Simulation summary

trigonal MoWSi$_2$C$_4$ [P3m1] by HSE06 → volume 11 Å³/atom
BP [P42/mnm] by BLYP → computed smallest direct gap 1.617 eV [expt.: BP (F-43m): smallest direct gap = 4.25 eV (film, photo- and electroreflectance)]
ZrSe5 [Cmcm], -2.4% uniaxial strain along [001] by LDA → computed band gap 0.0 eV
tetragonal PtCaSiGe$_2$ [I4mm], under biaxial strain of -1.2% in the (110) plane by PBEsol (remark: without LO-TO splitting) → highest zone-center phonon 384 cm-1
Li4CuNBrCl [Imm2], +1% biaxial strain in the (010) plane by PBEsol → computed smallest direct gap 1.152 eV
orthorhombic CuRhYLa [Amm2] by HSE06 (remark: doubtful: it includes the strain energy of another functional's geometry) → formation energy -0.6 eV/atom
orthorhombic ordered Sc$_{0.25}$Al$_{0.75}$N [Amm2], -2.4% axial strain in the [010] direction by SOGGA → energy relative to the unstrained cell 4.554 meV/atom, uniaxial stress, positive in tension -5.420 GPa
tetragonal Ru$_2$Cr [I4/mmm] by r2SCAN → density 10.88 g/cm³, mean distance to the nearest neighbour 2.582 Å, lattice constant a 2.652 Å, lattice constant c 11.03 Å, mean distance from the Ru site to its 12 nearest neighbours 2.650 Å